Formula, Space group, Case, Theory, Theoretical band gap [eV], expt.
monoclinic Sc2Ag2Ti2Se5S3, Cm, -, hybrid DFT (HSE06), 0.36, -
monoclinic Ca2Ir2InSn3, Cm, "(010)-oriented surface, 8.7 Å film", DFT (PBEsol), 0.00, -
monoclinic HfSSe, P21/m, "two-dimensional structure, 2 layers", HSE06+D3(BJ), 1.46, -
monoclinic Au4Cu2Zn3, C2/m, "(001)-oriented surface, 5.9 Å film", hybrid DFT (HSE06), 0.00, -
hexagonal BaPdP, P63/mmc, -, hybrid DFT (HSE06), 0.00, -
monoclinic Mg4Pt2Ga3, C2/m, -, DFT (PBEsol), 0.00, -
triclinic Pt4Co3NiGa4, P-1, -, DFT (r2SCAN), 0.00, -
orthorhombic barium peroxide, Immm, -, hybrid DFT (HSE06), 4.01, -
FeSi-type PdAl, -, "(110)-oriented surface, 3.4 Å film", DFT (r2SCAN), 0.00, -
tetragonal Fe3Pd5, P4/mmm, "(110)-oriented surface, 5.7 Å film", DFT (r2SCAN), 0.00, -
tetragonal Y4AsTe3, I4/mmm, "(100)-oriented surface, 15.0 Å film", hybrid DFT (HSE06), 0.00, -
orthorhombic ordered In0.5Ga0.5As, Amm2, "(010)-oriented surface, 8.2 Å film", hybrid DFT (HSE06), 0.00, "In0.5Ga0.5As (alloy): band gap = 0.8 eV (polycrystal, 100 K, direct, n = 5e16 to 2.5e18 cm-3, photoconductivity)"
monoclinic TaMoRuCo2Rh3, Pm, -, DFT (r2SCAN), 0.00, -
orthorhombic HfGe, Cmcm, "(100)-oriented surface, 9.3 Å film", DFT (r2SCAN), 0.00, "bulk HfGe (Pnma): band gap = 0 eV (metallic, no gap)"
SrZrAs2O8, C2/m, -, r²SCAN50, 9.08, -
orthorhombic HgZn2Te3, Imm2, "(010)-oriented surface, 13.2 Å film", hybrid DFT (HSE06), 1.75, -
monoclinic ScPd6Ga2, C2/m, "(110)-oriented surface, 7.7 Å film", HISS, 0.00, -
WIr3Co2, -, "(110) thin film, about 8 Å thick (on the ordered crystal's own axes), with Ru for the outermost Co", hybrid DFT (HSE06), 0.00, -
monoclinic FePSe, P21/c, -, hybrid DFT (HSE06), 1.15, -
SrCu2SiS4, I-42m, "(100) surface, 15.3 Å film", hybrid DFT (HSE06), 2.53, bulk SrCu2SiS4 (trigonal): band gap = 3.04 eV
orthorhombic AgInTeSe, I212121, -, MN15, 2.02, -
rhombohedral In3Al2PSb4, R3m, -, r²SCAN+D4+SOC, 0.00, -
rhombohedral MgNi4P2, R-3m, "(11-20)-oriented surface, 3.8 Å film", DFT-LDA, 0.00, -
NaLiTi2Ir2Sn2, P-4m2, -, r²SCANh, 1.78, -